Formula; Symmetry; Case; Method; Remark; Result; experiment
tetragonal YSe; I4/mmm, no. 139; neutral Y self-interstitial, -2% biaxial (001) strain, 32-atom supercell, Y-rich conditions; PBE; doubtful: it includes the strain energy of another functional's geometry; E_f 7.3 eV; -
rhombohedral NaHF₂; R-3m, no. 166; Pt replacing Na, 1 in every 8 substituted; MACE-MPA-0 (machine-learned potential); -; energy of substitution 7.0 eV; -
WMoSe3Te; P3m1; neutral Se-on-Te antisite, 24-atom cell, from the pure elements; PBE; doubtful: it includes the strain energy of another functional's geometry; E_f -1.1 eV; -
FeCu4Al5; P4/mmm; (101) surface, 8.6 Å film; PBEsol; doubtful; theoretical bandgap 0.0 eV; -
trigonal ordered In₀.₅Ga₀.₅As; P3m1, no. 156; Ge replacing As (next to 1 Ga and 3 In), 1 in every 18 substituted; PBEsol; doubtful; "total magnetic moment per cell 0.498 Bohr magnetons; largest on-site spin moment 0.070 Bohr magnetons"; -
orthorhombic Zr₂HfN₃; Immm, no. 71; -; PBEsol; -; electronic density of states near the Fermi level (within about 0.2 eV) 0.318 states/eV per atom; -
orthorhombic Mo₂WSi₆(001) surface; Immm, no. 71; slab thickness = 14.4 Å; PBEsol; -; "mean nearest-neighbour distance 2.564 Å; separation of the film's two opposite outermost atomic planes 12.69 Å; minimum atomic pair distance r_min 2.505 Å"; -
monoclinic NbYO₄(100) surface; P2₁, no. 4; slab thickness = 10.2 Å; PBEsol; -; electron affinity χ 4.1 eV; -
cubic ZnAg₃(111) surface; Pm-3m, no. 221; slab thickness = 9.2 Å; PBEsol; -; "mean nearest-neighbour distance 2.805 Å; separation of the film's two opposite outermost atomic planes 6.921 Å; minimum atomic pair distance r_min 2.795 Å"; -
InGaSb2; P3m1; (11-20) surface, 6.8 Å film; PBEsol+D3; -; theoretical minimum direct energy gap 0.956 eV; bulk Ga0.5In0.5Sb (alloy, F-43m): band gap 0.43 eV
triclinic ordered InAl₀.₅Ga₀.₅S₃; P1, no. 1; -; PBEsol; doubtful; directional harmonic mean hole mass ⟨1/mh*⟩⁻¹ 0.767 m₀; -
monoclinic SnVSe₄; P2/m, no. 10; -; PBE+D3(BJ); -; formation energy from the elements -0.4 eV atom⁻¹; -
monoclinic ordered Ge₀.₅Si₀.₅O₂; Cc, no. 9; -; PBE; -; "cell length a 5.118 Å; length of lattice vector b 8.870 Å; lattice constant c 8.499 Å; theoretical density 2.837 g/cm³; mean nearest-neighbour distance 1.651 Å; ∠(a, c) of the conventional cell 91.76 °"; -
rhombohedral Re₃MoS₄Te₄; R3m, no. 160; neutral vacant S site (next to 1 Mo and 2 Re), 24 atoms per supercell, pure elements as reference; PBE; -; E_f 3.6 eV; -
cubic NiH(001) surface; Fm-3m, no. 225; slab thickness = 7.4 Å; WC; doubtful: it includes the strain energy of another functional's geometry; E_surf 1.6 J/m^2; -
ε-TaN; P-62m, no. 189; -; PBEsol; -; "cell length a 5.174 Å; lattice constant c 2.895 Å; theoretical density 14.47 g/cm³; mean nearest-neighbour distance 2.074 Å; minimum atomic pair distance r_min 2.035 Å"; a = 5.191, c = 2.906 Å (ε, hexagonal), density 14.3 g/cm³ (ε, hexagonal)
TiMoN2; P-6m2; neutral Ti vacancy, 36-atom cell; PBE; -; electronic density of states near the Fermi level (within about 0.4 eV) 0.317 states/eV per atom; -
4H-SnS2; P63mc; sheet, 1 layer; PBEsol+D3(BJ); -; ionisation energy 6.6 eV; SnS2 (P-3m1): ionisation energy 6.44 eV (single crystal, 300 K, slight surface contamination, possible band bending, XPS)
HfMoSi2C4; P3m1; -; r2SCAN; -; "cell length a 3.224 Å; lattice constant c 10.96 Å"; -
trigonal Na₂TeO₃; P-3, no. 147; -; PBEsol; -; me* 1.10 m₀; -
rhombohedral Rh₂O₃; R-3c, no. 167; neutral H in an interstitial position, 40-atom host supercell; PBE; doubtful: the moment doesn't fit the electron count, so bands are partly filled on this k-mesh; "total magnetic moment per cell 0.746 Bohr magnetons; largest on-site spin moment 0.302 Bohr magnetons"; -
trigonal Bi₂SrO₆(11-20) surface; P-31m, no. 162; slab thickness = 5.6 Å; HSE06; -; ionisation energy 8.2 eV; -
tetragonal Os₂LuSi₂(100) surface; I4/mmm, no. 139; slab thickness = 6.2 Å; PBEsol; -; "mean nearest-neighbour distance 2.493 Å; separation of the film's two opposite outermost atomic planes 4.266 Å; minimum atomic pair distance r_min 2.316 Å"; -
Ga2TeSe; -; sheet; LDA; doubtful; ionisation energy 5.1 eV; -
H2NiO2; P-3m1; -; LDA; -; "directional harmonic mean hole mass ⟨1/mh*⟩⁻¹ 1.276 m₀; largest on-site spin moment 1.573 Bohr magnetons"; ordered moment 2 μB (beta, brucite type, powder, for Ni, neutron diffraction)
Ni2GeSi; P21; (001) surface, 13.7 Å film; LDA; -; E_surf 1.0 J/m^2; -
NbSSe; R3m; sheet, 1 layer; PBE+D3(BJ); -; "mean nearest-neighbour distance 2.512 Å; thickness excluding van der Waals radii 3.244 Å; cell length a 3.374 Å"; -
monoclinic Ni₃PdGe₂Si₂; Pm, no. 6; neutral vacant Si site (6-fold site), 32-atom host supercell; r2SCAN; -; electronic density of states near the Fermi level (within about 0.4 eV) 0.293 states/eV per atom; -
tetragonal In(001) surface; I4/mmm, no. 139; slab thickness = 18.3 Å; PBE; -; workfunction 3.9 eV; In (I4/mmm): work function 4.12 eV
orthorhombic IrTaO₄; Pmn2₁, no. 31; Sb replacing Ta, 12.5% Sb substitution; PBE; -; electronic density of states near the Fermi level (within about 0.4 eV) 0.290 states/eV per atom; -
MnP-type ZrTe; Pnma, no. 62; -; PBE; -; "cell length a 7.411 Å; length of lattice vector b 3.784 Å; lattice constant c 7.004 Å; theoretical density 7.399 g/cm³; mean nearest-neighbour distance 2.880 Å; minimum atomic pair distance r_min 2.880 Å"; a = 7.391, b = 3.772, c = 6.943 Å (293 K, diffraction, on the paper's own axes)
Ir2Se3; Pbcn; Co substituting for Ir, 12.5% Co; r2SCAN; -; "cell length a 8.927 Å; length of lattice vector b 6.319 Å; lattice constant c 6.457 Å; ⟨dNN⟩ (dopant site, 6-fold coordination) 2.444 Å; relative change in volume per atom -1.389 %"; -